- rock-salt HfN [Fm-3m], +1.6% uniaxial strain along [110], other dimensions held: PBE density of electronic states g(E) within roughly 0.2 eV on either side of the Fermi level 0.315 states/eV per atom, Fermi-surface average of vF 10.49 10⁵ m/s, intraband plasma frequency ωp (isotropic average) 9.017 eV, (ρλ)_avg over directions 6.649 10⁻¹⁶ Ω m², energy difference ΔE with respect to the unstrained lattice 4.141 meV atom⁻¹, uniaxial stress (tension positive) 7.075 GPa; vs measured: HfN (Fm-3m): plasma energy = 7.3 eV (film, 295 K, Drude-Lorentz fit to published optical spectra)
- As2BIn2Sb [No. 119]: r2SCAN+rVV10 density of electronic states g(E) within roughly 0.2 eV on either side of the Fermi level 0.178 states/eV per atom
- TiP-type zirconium monoarsenide: PBE density of electronic states g(E) within roughly 0.2 eV on either side of the Fermi level 0.302 states/eV per atom
- fluorite-type AuGa2, +3% uniaxial strain along [001], other dimensions held: r2SCAN density of electronic states g(E) within roughly 0.2 eV on either side of the Fermi level 0.305 states/eV per atom, Fermi-surface average of vF 11.44 10⁵ m/s, intraband plasma frequency ωp (isotropic average) 7.698 eV, basal-plane Drude plasma energy ħω_p 7.600 eV, c-axis Drude plasma frequency 7.890 eV, (ρλ)_avg over directions 10.39 10⁻¹⁶ Ω m²